First-principles data

We ran HSE06 on Cs2Rb2N9Cl [No. 201] and found that its calculated least direct gap is 5.08 eV and its calculated band gap with spin-orbit coupling is 5.07 eV.
We ran r2SCAN on Ni2Ta [No. 139] and found that its density is 12.80 g/cm³, its energy above competing phases is 4 meV/atom, its cohesive energy is 6.07 eV/atom and its states at Fermi level is 0.39 per eV per atom.
When Cd4KP3 [No. 166] is calculated with HSE06, the net moment is 0.00 μB/atom.
When BiTeI (P3m1) is measured, the formation enthalpy is -82.58 kJ/mol, or -0.2853 eV/atom (298 K, EMF data of Aliev and Babanly 2008). We ran r2SCAN+rVV10 on BiTeI [No. 156] and found that its energy of formation is -0.41 eV/atom.
When SnMgCs2H6 [No. 225] is calculated with a calculation of effective masses (r2SCAN on HSE06's structure, without spin-orbit coupling), the mean hole mass is 0.46 mₑ, the density-of-states mass of the electrons is 0.88 mₑ, the electron mass in the lightest direction is 0.35 mₑ, the electron mass in the heaviest direction is 0.35 mₑ, the electrons' distance to the next band at their edge is 2.94 eV and the density-of-states mass of the holes is 2.73 mₑ.
We ran r2SCAN on CaRbICl2 [No. 63] and found that its net moment is 0.00 μB/atom.
When BiAsO4 [I41/amd] is calculated with HSE06, the calculated band gap is 4.74 eV.
When Cs2AgGaF6 [C2/m] is calculated with r2SCAN+rVV10, the energy of formation is -2.73 eV/atom.
When danburite (CaSi2B2O8) is calculated with r2SCAN, the strongest infrared line between 770 and 1250 cm⁻¹ is 933 cm⁻¹, the share of the strongest infrared line between 770 and 1250 cm⁻¹ in the strength of all is 20 %, the strength of the strongest infrared line between 770 and 1250 cm⁻¹ is 2298 km/mol per formula unit and the strength per volume of all the infrared lines between 770 and 1250 cm⁻¹ is 64.69 km/mol per Å³.
When Al3GaBa [No. 107] is calculated with PBEsol, the volume is 22.3 Å³/atom.
We ran PBEsol on Ti7C [No. 156] and found that its calculated band gap is 0.00 eV.
We ran a constant relaxation time in r2SCAN with spin-orbit coupling on CaAuAs [F-43m] (temperature: 300, doping: 20) and found that its Seebeck coefficient with 10²⁰ electrons per cm³ at 300 K from the bands alone is -116 μV/K and its Seebeck coefficient with 10²⁰ holes per cm³ at 300 K from the bands alone is 52 μV/K.
Experimentally, NiSb2 (Pnnm) has a density of 7.984 g/cm³ (marcasite, 298 K). When nisbite (NiSb2) is calculated with r2SCAN, the density is 7.92 g/cm³, the energy above competing phases is -22 meV/atom, the cohesive energy is 3.44 eV/atom and the states at Fermi level is 0.42 per eV per atom.
As measured, LiGaGe (P63mc) has a volume of 17.07 Å³/atom (diffraction). When LiGaGe [P63mc] is calculated with r2SCAN+rVV10, the volume is 16.9 Å³/atom.
When TlAl3B4O12 [No. 155] (temperature: 300) is calculated with r2SCAN, the lattice thermal conductivity along c at 300 K by the Boltzmann equation in r2SCAN is 9.85 W/(m K).
When NaMnAs [P4/nmm] is calculated with r2SCAN+rVV10, averaged at 300 K, the mean hole mass is 0.66 mₑ.
We ran r2SCAN+rVV10 on Zr3NaAsS4 [No. 156] and found that its volume is 20.9 Å³/atom.
When GeO2 (P42/mnm) is measured, the electronic permittivity is 4.4 (along c). When α-PbO2-type GeO2 is calculated with r2SCAN, the electronic permittivity is 4.11, the lowest optical vibration is 199 cm⁻¹, the highest vibration at Γ, with the longitudinal shift is 821 cm⁻¹ and the width of negative permittivity between 770 and 1250 cm⁻¹ is 21 cm⁻¹.
When CsBr2F [No. 10] is calculated with r2SCAN, the energy of formation is -1.47 eV/atom.
We ran r2SCAN on Ga3ZnTc5Si6 [No. 5] and found that its density is 7.78 g/cm³, its energy above competing phases is 8 meV/atom and its cohesive energy is 5.11 eV/atom.
When GaBaNaH6 [No. 216] is calculated with r2SCAN, the volume is 12.6 Å³/atom.
When BeCaC [No. 129] is calculated with r2SCAN+rVV10, the net moment is 0.00 μB/atom.
When Zn4Se2I3Br [No. 5] is calculated with HSE06+D3, the energy above competing phases is 8 meV/atom.
We ran r2SCAN on LiBCl4 [No. 82] and found that its density is 1.89 g/cm³ and its cohesive energy is 3.57 eV/atom.
We ran Boltzmann equation in PET-MAD, on a structure that the potential relaxed and DFT didn't on TiZrS4 [No. 10] (temperature: 300) and found that its share of the lattice thermal conductivity that is tunnelling between modes at 300 K by the Boltzmann equation in a learned potential is 6 %, its share of the heat-carrying phonons' scattering that is by four-phonon collisions at 300 K by the Boltzmann equation in a learned potential is 11 % and its free path beyond which half of the heat is carried at 300 K by the Boltzmann equation in a learned potential is 35.1 nm.
We ran r2SCAN on Pd3Ac [No. 194] and found that its energy of formation is -0.75 eV/atom.
When AlTeBr3Cl4 [No. 198] is calculated with HSE06+D3, the net moment is 0.00 μB/atom.
When AcC2 [No. 139] is calculated with isotropic Eliashberg theory in PBEsol, the superconducting temperature by isotropic Eliashberg theory is 0.7 K.
In experiments on Bi2O3 (P-421c), the volume is 16.91 Å³/atom (diffraction). We ran r2SCAN+rVV10 on HP-Bi2O3 and found that its volume is 15.5 Å³/atom.
We ran HSE06 with spin-orbit coupling on Cd3IBr5 [Cm] and found that its Rashba coefficient of the valence edge in HSE06 is 0.22 eV Å, its overall share of the conduction edge's spins on one axis in HSE06 is 51 %, its excess of the least direct gap over the band gap with spin-orbit coupling in HSE06 is 0.15 eV, its overall share of the valence edge's spins on one axis in HSE06 is 99 % and its valley splitting of the valence edge in HSE06 is 0.000 meV.
When InSr3N [No. 221] is calculated with r2SCAN, the density is 4.41 g/cm³, the cohesive energy is 3.12 eV/atom and the states at Fermi level is 0.541 per eV per atom.
When PbGeTe2 [R3m] is calculated with r2SCAN+rVV10, the static permittivity is 291.4.